Calculated properties

CsTlTeSe4 in Cm was studied in LDA, where its volume equals 30 Å³ per atom.
La$_2$MnO$_2$ in I4/mmm was studied in r2SCAN (remark: not the ground state; doubtful: it relaxed to a cell whose proportions differ from the given one's by over 8%), where its transverse speed of sound in a polycrystal equals 2.300 km/s and its elastic Debye temperature equals 261.5 K.
NiPtF6 in R-3 was studied in r2SCAN, where its lowest optical phonon at the zone centre (negative if imaginary) equals 158.4 cm⁻¹.
As measured, Mn2O3 (Ia-3) has a volume of 10.48 Å³/atom (diffraction). Within PBEsol, corundum-type Mn$_2$O$_3$ in R$\bar{3}$c (remark: doubtful) is found to have a volume of 9 Å³ per atom.
Within rVV10, HfSnS$_2$Se$_2$ in P$\bar{3}$m1 (remark: doubtful: it relaxed to a cell whose proportions differ from the given one's by over 8%) is found to have a volume of 25 Å³ per atom.
BaPdH$_6$ in R$\bar{3}$m (at the lattice parameters of SrPdH$_6$) was studied in DD-r2SCANH, where its calculated smallest direct gap equals 3.451 eV.
Sr$_2$Cd$_2$SiGe in P4mm was studied in PBEsol (remark: doubtful), where its resistivity from phonons at 300 K (in the basal plane) equals 52.54 μΩ cm, its resistivity from phonons at 300 K (along c) equals 271.9 μΩ cm, its electron-phonon coupling constant λ equals 0.252 and its electrons' mean free path at 300 K equals 8.848 nm.
InB$_4$NAs$_4$ in R3m ((10$\bar{1}$0) biaxial strain, ε = -2.4%) was studied in HSE06, where its volume equals 14 Å³ per atom.
Within optB88-vdW, CrB-type VB ((100) biaxial strain, ε = -1.2%) (remark: without LO-TO splitting) is found to have a highest zone-center phonon frequency of 778 cm⁻¹.
Within LDA, MoSiN$_2$ in P3m1 is found to have a volume of 10 Å³ per atom.
Ti$_2$Nb$_4$CN$_5$ in P3m1 was studied in HSE06, where its calculated band gap equals 0.0 eV.
Within EAM (force field), MgZr3Ti2 in P4/mmm (remark: without LO-TO splitting) is found to have a highest zone-center phonon frequency of 287 cm⁻¹.
Within RS-DDH, K$_3$VS$_2$Se$_2$ in Cmm2 is found to have a calculated smallest direct gap of 5.047 eV.
TaZr$_2$Mn in Immm (at the lattice parameters of TaNb$_2$Mn) was studied in r2SCAN+rVV10, where its density of states within about 0.2 eV of the Fermi level equals 0.840 states/eV per atom and its mean Fermi velocity equals 3.963 10⁵ m/s.
Within vdW-DF-cx, Rb$_3$BiF$_6$ in R3 is found to have a formation energy of -2.9 eV per atom.
Within r2SCAN, BaCuSiGe$_2$ in I4mm is found to have a density of states within about 0.2 eV of the Fermi level of 0.183 states/eV per atom, a Drude plasma energy (mean over directions) of 5.065 eV, a Drude plasma energy (in the basal plane) of 5.993 eV, a resistivity times mean free path, ρλ (mean over directions) of 21.08 10⁻¹⁶ Ω m² and a resistivity times mean free path, ρλ (in the basal plane) of 15.65 10⁻¹⁶ Ω m².
Within PBEsol, TaNiCuAl in F$\bar{4}$3m is found to have a volume of 13 Å³ per atom.
Zn5In2S8 in I-4m2 was studied in PBEsol, where its lowest optical phonon at the zone centre (negative if imaginary) equals 50.10 cm⁻¹, its mean electronic relative permittivity equals 6.378, its mean lattice thermal conductivity at 300 K equals 9.511 W/(m K), its lattice thermal conductivity across the c axis at 300 K equals 9.168 W/(m K), its lattice thermal conductivity along the c axis at 300 K equals 10.20 W/(m K) and its mean lattice thermal conductivity at 300 K with a single isotope of each element equals 9.737 W/(m K).
Within PET-MAD-S 1.6 (machine-learned potential), Ca$_2$BiSb$_2$ in Immm ((100) biaxial strain, ε = +2.4%) is found to have a lowest optical phonon at the zone centre (negative if imaginary) of 51.70 cm⁻¹.
Within PBEsol, MgGePAs in I212121 is found to have a formation energy of -0.3 eV per atom.
Within HSE06, FrLaO2 in P63/mmc is found to have a calculated band gap of 4.1 eV.
Within r2SCAN, SnGeSiO$_6$ in P312 is found to have a lowest optical phonon at the zone centre (negative if imaginary) of 217.2 cm⁻¹, a mean electronic relative permittivity of 3.841, a long-wavelength refractive index (mean over directions) of 1.960 and a birefringence (extraordinary less ordinary index) of -0.033.
Within HSE06, AlB2P2As in Imm2 (at 5 GPa) is found to have a lattice constant a of 3.369 Å, a lattice constant b of 3.392 Å, a lattice constant c of 15.07 Å, a density of 3.577 g/cm³, a mean distance to the nearest neighbour of 2.053 Å and a shortest distance from B to its first shell of neighbours of 1.995 Å.
Mg$_2$LaAg in F$\bar{4}$3m was studied in r2SCAN, where its density of states within about 0.2 eV of the Fermi level equals 0.516 states/eV per atom, its mean Fermi velocity equals 3.584 10⁵ m/s, its shear modulus (Hill average) equals 20.11 GPa, its Young's modulus (Hill average) equals 53.00 GPa, its elastic constant C11 equals 69.23 GPa and its elastic constant C12 equals 38.14 GPa.